Simulation summary

Hg₃Te₂S in C2 / r2SCAN+rVV10 / density ρ: 8.50 g/cm3 / energy above the lowest-energy combination of other phases: 25 meV per atom / cohesive energy: 1.88 eV/atom
Nb₄N₃ in Pm3̄m / DFT-PBE / ΔH_f: -0.96 eV/atom
spinel MnRh₂O₄ / r2SCAN+U / largest local moment: 4.04 μ_B / saturation magnetization: 0.00 T / energy of the lowest non-ferromagnetic order relative to the ferromagnetic state: -10 meV per magnetic atom
Bi₃O₄Cl in P4/mmm / DFT-HSE06 / calculated smallest direct gap: 2.51 eV
lithium niobite (LiNbO₂) in Cm, no spin / DFT-r2SCAN / ΔH_f: -2.44 eV/atom
Na2AuO2 in Ibam / HSE06+D3 / total magnetic moment per atom: 0.00 μ_B/atom
OsN₂F₄ in C2/m / DFT-r2SCAN / ΔH_f: -1.24 eV/atom
tantalum carbide (TaC) in P6₃/mmc / DFT-r2SCAN / G-modulus: 213 GPa / Young's modulus (Y): 526 GPa; vs lab value: TaC (Fm-3m): shear modulus = 216 GPa (room-temperature experiment of Brown et al. 1966), Young's modulus = 560 GPa
ScCrP in Pnma, no spin / DFT-r2SCAN / density ρ: 4.90 g/cm3 / cohesive energy: 4.53 eV/atom / N(E_F): 0.519 per eV per atom
cryolite-type Na₃ScCl₆ / DFT-PBE / total magnetic moment per atom: 0.00 μ_B/atom
Ti3Al5Ge2 in I4/mmm / DFT-r2SCAN / total magnetic moment per atom: 0.00 μ_B/atom
Ba2NiAsO6 in R-3m / r2SCAN+U / total magnetic moment per atom: 0.00 μ_B/atom
CdP₈Te in P2 / r2SCAN+rVV10 / volume: 23.8 Å³/atom
cobalt oxyfluoride (CoOF) in P3m1 / r2SCAN+rVV10 / volume: 9.9 Å³/atom
CrO(SO₄) in P1̄ / r2SCAN+U / density ρ: 3.38 g/cm3
KAgO in P4₂/mmc / DFT-HSE06 / calculated E_gap: 1.89 eV